Simulation summary

hexagonal As3Cs2Mo3 (space group P-6m2) by r2SCAN+rVV10 => mean atomic volume 28 Å³/atom
NaPH2 (space group I-4) by r2SCAN => net magnetization 0.0 μ_B/atom
monoclinic BrCl2Sc2 (space group C2/m) by r2SCAN+rVV10 => net magnetization 0.0 μ_B/atom
Gd2ZnS4 (space group Fd-3m) by PBE => largest atom-resolved magnetic moment 6.88 μB, saturation magnetic polarisation J_s 0.00 T, energy of the lowest non-ferromagnetic order relative to the ferromagnetic state -5 meV per magnetic atom
hexagonal Bi3TiZr2 (space group P6_3/mmc) by r2SCAN => volumetric mass density 9.07 g cm⁻³, E_coh per atom 4.18 eV atom⁻¹, density of states at the Fermi level 0.66 per eV per atom
NbNiB (space group Cmcm) by r2SCAN => heat of formation -0.6 eV atom⁻¹
tetragonal Ag4CuMg4Na (space group P4/m) by r2SCAN => net magnetization 0.0 μ_B/atom
orthorhombic Cl2ILa (space group Cmcm) by HSE06 => theoretical bandgap energy 3.6 eV
orthorhombic AcIn2Pt (space group Cmcm) by r2SCAN => heat of formation -0.8 eV atom⁻¹
cubic BiPd6Pm (space group Fm-3m) by PBEsol => mean atomic volume 17 Å³/atom
orthorhombic HInO2 (space group Pmn2_1) by HSE06 => theoretical minimum direct energy gap 3.60 eV [experimental value: optical gap 3.7 eV (at an unstated temperature, by diffuse reflectance, on a powder)]
tetragonal B4ErRh4 (space group P4_2/nmc) by PBE => volumetric mass density 9.83 g cm⁻³, signed distance to the hull of all other phases (positive above) 9 meV/atom, density of states at the Fermi level 0.49 per eV per atom
monoclinic Cr3Mg2O8Sc (space group C2) by r2SCAN+U => current spin polarization along the optimal direction 0.0 %, maximum altermagnetic spin splitting 0.00 eV, average altermagnetic spin splitting 0.000 eV, energy by which the lowest altermagnetic ordering is favored over its best non-AM competitor -1.2 meV per magnetic atom
ZrAu4 (space group I4/m) by PBE => mean atomic volume 18 Å³/atom
tetragonal Br4GeLi2 (space group P4/mmm) by r2SCAN+rVV10 => net magnetization 0.0 μ_B/atom
triclinic C2Li2O6Zn (space group P-1) by HSE06 => theoretical minimum direct energy gap 7.04 eV
trigonal Be2CsF8NaTl2 (space group P3m1) by HSE06 => mean atomic volume 18 Å³/atom
tetragonal Ag2CsCuSe3 (space group P4_2/mmc) by r2SCAN+rVV10 => net magnetization 0.0 μ_B/atom
Cs7Fe4Te8 (space group R3m) by r2SCAN+rVV10 => mean atomic volume 41 Å³/atom [experimental value: Cs7Fe4Te8 (C2/c): volume 40.75 Å³/atom (diffraction)]
trigonal Cs2O4W (space group P-3m1) by r2SCAN => volumetric mass density 5.08 g cm⁻³, signed distance to the hull of all other phases (positive above) 15 meV/atom, E_coh per atom 5.32 eV atom⁻¹
orthorhombic B2IrTa2 (space group Cmmm), NSP calculation by PBE => theoretical bandgap energy 0.0 eV
tetragonal EuOs4Si4 (space group I4/mmm) by r2SCAN => mean atomic volume 15 Å³/atom
rhombohedral ClF2Na (space group R-3m) by PBE => net magnetization 0.0 μ_B/atom
Cs2TeO3 (space group P63) by PBE => mean atomic volume 28 Å³/atom